Formula, Space group, System, Functional, Remark, Result, experiment
Pd2GaAl, Fm-3m, "wavelength: 633, thickness: 10", GGA-PBEsol, -, smallest eigenvalue of the plasma frequency tensor 7.89 eV; intermediate principal plasma energy normalized to the largest 1; reflectivity at 633 nm 57 %; plasmonic figure of merit −ε′/ε″ at 633 nm 0.98; L* value 67; CIE a* 16, -
trigonal SbI₃, -, -, r2SCAN+rVV10, -, lowest optical phonon frequency at Γ 38 cm⁻¹; highest phonon frequency at Γ with the non-analytical term correction 180 cm⁻¹; average polar-mode frequency ⟨ω⟩ 87 cm⁻¹, -
tetradymite (Bi2Te2S), R-3m, -, r2SCAN+D4, -, magnetic moment 0.00 μ_B/atom, -
NaCdSb, F-43m, -, r²SCAN, -, formation energy -0.42 eV per atom, -
rhombohedral PtZnGe, R3̄m, -, GGA-PBEsol, -, magnetic moment 0.00 μ_B/atom, -
tetragonal NaMg₂CdIn₂, P4/mmm, pair: Cd In, "PET-MAD scaled to r2SCAN, in a cluster expansion on structures that the potential relaxed and DFT didn't", -, "order–disorder Tc (MLIP cluster expansion, rescaled to DFT) 359 K; DFT-scaled temperature for complete loss of chemical long-range order from an MLIP cluster expansion (CE) 2246 K; fractional antisite occupancy at 1000 K from a cluster expansion fitted to a machine-learning interatomic potential and scaled to DFT 51.7 %; chemical ordering energy from a cluster expansion fitted to a machine-learning potential and rescaled to DFT 10 meV/atom", -
K2Sn2O3, I213, -, "r2SCAN, averaged at 300 K", -, average effective mass of holes 0.27 m₀, -
K2TiNiH6, P4/mmm, -, "r2SCAN+rVV10, from the optical spectrum", -, intraband plasma frequency 3.42 eV, -
tetragonal Mg₂Rh₂Ge, P4/mbm, -, "a learned potential, quasi-harmonic to first order, on a structure that the potential relaxed and DFT didn't", -, "αc (300 K, MLIP) 12.8 ×10⁻⁶ K⁻¹", -
rhombohedral CsNa(IO₃)₂, R3, -, HSE, -, calculated smallest direct gap 4.73 eV, -
tetragonal Ta₂Be, I4/mcm, -, isotropic Eliashberg theory in PBEsol, -, isotropic Migdal–Eliashberg critical temperature 2.3 K, -
orthorhombic PdSeS, P2₁2₁2₁, -, r²SCAN, -, plasmonic figure of merit −ε′/ε″ at 633 nm 0.00; reflectivity at 633 nm 47 %; visible light transmittance of a film 10 nm thick 35 %, -
half-Heusler ScRhTe, -, -, r²SCAN, -, me* 0.57 m₀, -
monoclinic TeO₂, P2₁/c, "temperature: 300, bands: hse06, carriers: holes, doping: 19", strained cells' stresses (r2SCAN), -, longitudinal modulus M passed to AMSET 48 GPa, -
rhombohedral InP₃, R3̄m, -, linear response in PBEsol, -, electron-phonon coupling strength 0.24, -
tetragonal NaSrHg₂, P4/nmm, -, r²SCAN, -, magnetic moment 0.00 μ_B/atom, -
triclinic Hg₃Ge₃Si₅O₁₇, P1, -, "r2SCAN with independent particles and HSE06's gap, where absorption reaches 1 per μm", "by direct transitions alone, 0.65 eV above the indirect gap", photon energy at which the absorption coefficient reaches 1 μm⁻¹ 2.77 eV, -
trigonal Si₃P₂, P3m1, -, r²SCAN, -, atomic volume 21.2 Å3/atom, -
rhombohedral KZn₄P₃, R3̄m, -, r²SCAN, -, atomic volume 19.9 Å3/atom, "volume 20.19 Å³/atom (200 K, diffraction)"
rhombohedral GdBiS₃, R3c, -, r2SCAN+rVV10, the magnetic order is undecided, site magnetic moment (max.) 6.96 μB; saturation magnetization 0.61 T; E(lowest non-FM order) − E(FM) 0.0 meV per magnetic atom, -
Cu2Bi2Te, P-3m1, -, r²SCAN, -, calculated energy gap 0.00 eV, -
hexagonal ZrCu₂Be₃, P6/mmm, -, r²SCAN, -, room-temperature resistivity 16.2 uOhm cm, -
NiAs-type MgS, P6₃/mmc, -, r2SCAN+rVV10, -, me* 0.44 m₀, -
H2AsIO4, P2/c, -, r2SCAN+D4, -, theoretical density 3.52 g/cc; signed distance to the hull of all other phases (positive above) 62 meV/atom, -
monoclinic NbOBr₂, C2, "gap: HSE06, wavelength: 473, thickness: 500", r2SCAN+D4, -, calculated Kane energy EP of the lowest direct interband transition 0.00 eV, -
tetragonal NaCaAs, P4/nmm, -, r²SCAN, without LO-TO splitting, top zone-centre optical mode 238 cm⁻¹, -
cubic LiPt₂Sb, Fm3̄m, -, r²SCAN, -, root-mean-square Fermi speed ⟨v_F²⟩^(1/2) 7.65 10⁵ m/s, -
tetragonal Li₃AuN₄, P4/mmm, -, GGA-PBE, -, atomic volume 11.2 Å3/atom, -
trigonal NaBa₂N, P3̄m1, -, "r2SCAN+rVV10, for the best-conducting or the mean polarisation", -, energy of the first plasmon for the polarisation of highest conductivity or averaged over polarisations 1.66 eV, -
hexagonal NbH₂, P6₃mc, -, "PBEsol, quasi-harmonic to first order", -, mean linear thermal expansivity at room temperature calculated with the PBEsol functional 5.3 ×10⁻⁶ K⁻¹; linear thermal expansivity α averaged from 300 K to 1000 K using the PBEsol functional 8.3 ×10⁻⁶ K⁻¹; thermodynamic Gruneisen parameter γth from PBEsol at room temperature 1.16, -
orthorhombic YPt₂Si, Pnma, -, GGA-PBE, -, "minimum plasma frequency over all directions 2.25 eV; highest Drude plasma frequency along any direction 3.09 eV; root-mean-square Fermi speed ⟨v_F²⟩^(1/2) 3.59 10⁵ m/s; ρ × λ 23.9 10⁻¹⁶ Ω m²; resistivity × electron MFP, best axis 20.4 10⁻¹⁶ Ω m²; resistivity times electron mean free path along the axis where the product is largest 36.7 10⁻¹⁶ Ω m²", -
tetragonal KThNbO₅, P4/nmm, -, r²SCAN, -, calculated energy gap 4.67 eV, -